| Crystal | Space group | Case | Functional | Remark | Result | expt. |
|---|---|---|---|---|---|---|
| tetragonal Sc2Sn | P4/nmm, tetragonal | - | OFR2 | - | density of states within about 0.2 eV of the Fermi level 0.696 states/eV per atom | - |
| Sr2Ti2As2OF2 | I4/mmm | - | r2SCAN+rVV10 | - | density of states within about 0.2 eV of the Fermi level 0.374 states/eV per atom | - |
| hexagonal Ti2GaN | P63/mmc, hexagonal | +1.6% [1-100] uniaxial strain | DFT-HSE06 | - | density of states within about 0.2 eV of the Fermi level 0.327 states/eV per atom; energy relative to the unstrained cell 2.658 meV/atom; uniaxial stress, positive in tension 4.177 GPa | - |
| Ni3Sn | Fm-3m | at 4 GPa | LAK | - | density of states within about 0.2 eV of the Fermi level 0.664 states/eV per atom; mean Fermi velocity 4.902 10⁵ m/s | - |
| tetragonal PrRuSi | P4/nmm, tetragonal | - | DFT-PBEsol | - | density of states within about 0.2 eV of the Fermi level 2.268 states/eV per atom; spin polarisation near the Fermi level 63.86 %; largest spin moment on one atom 1.972 μB | ordered moment 2.67 μB (for Pr, neutron diffraction) |
| cubic Y3SiN | Pm-3m, cubic | - | DFT (LDA) | - | density of states within about 0.2 eV of the Fermi level 0.547 states/eV per atom | - |
| tetragonal Hf2Si | I4/mcm, tetragonal | - | BEEF-vdW | - | density of states within about 0.2 eV of the Fermi level 0.404 states/eV per atom; shear modulus (Hill average) 103.2 GPa; Young's modulus (Hill average) 250.6 GPa; elastic constant C11 264.7 GPa; elastic constant C12 91.34 GPa; elastic constant C13 81.22 GPa | - |
| rhombohedral In4NPSb2 | R3m, rhombohedral | biaxially strained by -1.5% in the (0001) plane | DFT (LDA) | - | density of states within about 0.2 eV of the Fermi level 0.182 states/eV per atom; energy relative to the unstrained cell 3.846 meV/atom; mean in-plane stress, positive in tension -1.518 GPa | - |
| tetragonal NpIr2Si2 | P4/nmm, tetragonal | +2.25% [001] uniaxial strain | DFT-PBEsol | not the ground state | density of states within about 0.2 eV of the Fermi level 1.891 states/eV per atom; spin polarisation near the Fermi level 74.15 %; largest spin moment on one atom 3.312 μB; energy relative to the unstrained cell 5.208 meV/atom; uniaxial stress, positive in tension 4.359 GPa | - |
| tetragonal BaAg2As2 | I4/mmm, tetragonal | +1.6% [001] uniaxial strain | MS-B86bl | - | density of states within about 0.2 eV of the Fermi level 0.387 states/eV per atom; energy relative to the unstrained cell 1.016 meV/atom; uniaxial stress, positive in tension 0.663 GPa | - |
| InAlSb2 | P63mc | - | rev-vdW-DF2 | - | density of states within about 0.2 eV of the Fermi level 0.387 states/eV per atom | - |
| hexagonal Zr6FeGaSn | P-6, hexagonal | - | DFT-PBEsol | - | density of states within about 0.2 eV of the Fermi level 1.115 states/eV per atom | - |
| orthorhombic PtAgCuAl | Pmmm, orthorhombic | biaxially strained by +1.6% in the (001) plane | DFT-PBEsol | - | density of states within about 0.2 eV of the Fermi level 0.386 states/eV per atom; mean Fermi velocity 6.787 10⁵ m/s; energy relative to the unstrained cell 4.723 meV/atom; mean in-plane stress, positive in tension 3.194 GPa | - |
| AuCd-type MoPt | - | biaxially strained by -1.5% in the (001) plane | DFT-HSE06 | - | density of states within about 0.2 eV of the Fermi level 0.380 states/eV per atom; mean Fermi velocity 6.145 10⁵ m/s | - |
| tetragonal Hf4ZrAg5 | P4/mmm, tetragonal | - | vdW-DF3-opt1 | doubtful | density of states within about 0.2 eV of the Fermi level 0.958 states/eV per atom | - |
| monoclinic V2ReS6 | Cm, monoclinic | - | rVV10 | - | density of states within about 0.2 eV of the Fermi level 0.467 states/eV per atom; shear modulus (Hill average) 34.01 GPa; Young's modulus (Hill average) 84.93 GPa; Poisson's ratio (Hill average) 0.249 | - |
| tetragonal Mn4ZrFe5 | P4/mmm, tetragonal | at a pressure of 6 GPa | WC | - | density of states within about 0.2 eV of the Fermi level 1.330 states/eV per atom; spin polarisation near the Fermi level 36.00 %; largest spin moment on one atom 2.060 μB | - |
| Ce3Co2Zn2 | C2/m | - | DFT-r2SCAN | - | density of states within about 0.2 eV of the Fermi level 1.631 states/eV per atom | - |
| monoclinic Ag2AuSb4 | C2/m, monoclinic | biaxially strained by -1% in the (001) plane | DFT-HSE06 | - | density of states within about 0.2 eV of the Fermi level 0.451 states/eV per atom | - |
| orthorhombic CoNi5 | Cmmm, orthorhombic | constrained to the CoPd5 lattice | DFT-PBEsol | - | density of states within about 0.2 eV of the Fermi level 1.924 states/eV per atom; spin polarisation near the Fermi level -79.32 %; largest spin moment on one atom 1.979 μB; magnetocrystalline anisotropy (positive for an easy axis) -0.011 meV/atom; magnetocrystalline anisotropy per volume (positive for an easy axis) -0.127 MJ/m³; orbital moment of the most magnetic element 0.135 μB | - |
| NbCo3NiAg | R3m | at 6 GPa | OFR2 | - | density of states within about 0.2 eV of the Fermi level 0.895 states/eV per atom; spin polarisation near the Fermi level -39.32 %; largest spin moment on one atom 1.123 μB | - |
| tetragonal Zr3Ru2Pt | P4/mmm, tetragonal | +3% biaxial strain in (001), no Poisson relaxation | DFT (LDA) | - | density of states within about 0.2 eV of the Fermi level 0.788 states/eV per atom | - |
| HfW3C2N2 | C2/m | - | DFT-r2SCAN | - | density of states within about 0.2 eV of the Fermi level 0.198 states/eV per atom | - |
| Au3TaTe4 | P-42m | +1% biaxial strain in the (001) plane | r2SCAN-L | - | density of states within about 0.2 eV of the Fermi level 0.086 states/eV per atom | - |